According to HISS+SOC, rhombohedral TiSe2 [R-3m, rhombohedral] has a calculated electronic band gap of 0.00 eV. Experiment gives TiSe2 (1T, normal state (1x1x1), P-3m1) a band gap of 0.07 eV (300 K, earlier equilibrium experiments).

At the DFT-HSE06 level, monoclinic Mg4CdHg5S2Se8 [Pm, monoclinic] shows a calculated electronic band gap of 0.98 eV.

According to WC, orthorhombic BaSnRhGe2 [Fmm2, orthorhombic] has a calculated electronic band gap of 0.00 eV.

At the PBEsol+DMFT level, the (100) surface of BaLaFeO4 [I4mm] (9.4 Å film) shows a calculated electronic band gap of 1.70 eV.

At the DFT-r2SCAN level, the (100) tetragonal NiTe surface [I4/m, tetragonal] (13.6 Å thick film) shows a calculated electronic band gap of 0.00 eV.

At the WC level, the (11-20) hexagonal BaAuSn surface [P-6m2, hexagonal] (12.2 Å thick film) shows a calculated electronic band gap of 0.00 eV.

At the HSE12 level, tetragonal Au5Sn4 [I4/m, tetragonal] shows a calculated electronic band gap of 0.00 eV.

At the DFT-r2SCAN level, the (100) tetragonal RbAgI2 surface [I-4m2, tetragonal] (6.7 Å thick film) (remark: doubtful: the cell's symmetry or starting geometry may have kept it from a lower structure) shows a calculated electronic band gap of 2.66 eV.

According to PBEsol+DMFT, the (100) orthorhombic CaMnOS surface [Cmc2_1, orthorhombic] (3.7 Å thick film) (remark: not the ground state; doubtful: the cells may differ in a second way, such as a distortion that only some of them made, so their differences needn't come from the stated change) has a calculated electronic band gap of 3.17 eV.

At the EV93 level, monoclinic AuNi3Sn3 [Cm, monoclinic] shows a calculated electronic band gap of 0.00 eV.

At the DFT-HSE06 level, the (010) surface of Pd5CuGa6 [Cmmm] (6.5 Å film) shows a calculated electronic band gap of 0.00 eV.

At the DFT-HSE06 level, MgSc2Sn2 [P4/mbm] shows a calculated electronic band gap of 0.00 eV.

At the DFT-PBEsol level, tetragonal In2AlAs2Sb [I-4m2, tetragonal] shows a calculated electronic band gap of 0.00 eV.

According to DFT-HSE06, the (001) monoclinic V8AlGe2 surface [C2/m, monoclinic] (5.6 Å thick film) has a calculated electronic band gap of 0.00 eV.

At the DFT-HSE06 level, the (110) surface of Ta5W4Mo [P4/mmm] (9.1 Å film) shows a calculated electronic band gap of 0.00 eV.

At the HSE03 level, the (001) monoclinic VSiO3 surface [C2/c, monoclinic] (5.0 Å thick film) (remark: not the ground state) shows a calculated electronic band gap of 1.60 eV.